Simulation summary

Formula	Symmetry	System	Method	Remark	Volume per atom [A^3/atom]	measured
cesium gold sulfide Cs3AuS	#194	-	SevenNet-l3i5 (machine-learned potential)	doubtful: it relaxed to a cell whose proportions differ from the given one's by over 8%	54.0	-
Hf2CN	#166	+1% (11-20) biaxial strain	DFT-PBE	-	12.2	-
Sc2SnSiO7	Cm	-	DFT-PBEsol	-	12.9	-
lanthanum manganese silicide LaMnSi2	#63	+1% (010) biaxial strain	MACE-MPA-0 (machine-learned potential)	-	19.3	unstrained LaMnSi2 (Cmcm): volume = 18.86 Å³/atom (293 K, diffraction)
potassium nitrate phase IV	-	-	PET-OMAD-S (machine-learned potential)	-	15.7	volume = 15.96 Å³/atom (298 K, diffraction)
ZrMo3C2N2	P-3m1	+3% biaxial strain in the (11-20) plane	DFT-r2SCAN	-	11.4	-
GeBi2Te4	#166	-	DFT (LDA)	-	31.0	volume = 29.61 Å³/atom (diffraction)
1T-PtSe2	P-3m1	-	optB88-vdW	-	21.7	volume = 20.18 Å³/atom (diffraction)
mercury phosphide HgP4	#92	-	PET-OMat-S (machine-learned potential)	-	21.6	-
delafossite CuScO2	R-3m	-	DFT-PBEsol	-	12.6	volume = 12.75 Å³/atom (diffraction)
ordered Ba0.5Sr0.5TiO3	#123	-	DFT-PBE	-	12.7	-
Ca2PH	P3m1	-	DFT-PBE	-	24.7	-
cubic double perovskite barium iron molybdate	-	at p = 3 GPa	MACE-MPA-0 (machine-learned potential)	-	13.5	Ba2FeMoO6 (Fm-3m) at ambient pressure: volume = 13.13 Å³/atom (diffraction)
TiMoRu2 intermetallic	#123	-	DFT-PBE	-	14.7	-
Tb2PrNi3 intermetallic	#62	-	DFT-PBE	-	20.8	-
LaZrNO2	#51	at p = 5 GPa	DFT-r2SCAN	-	14.0	-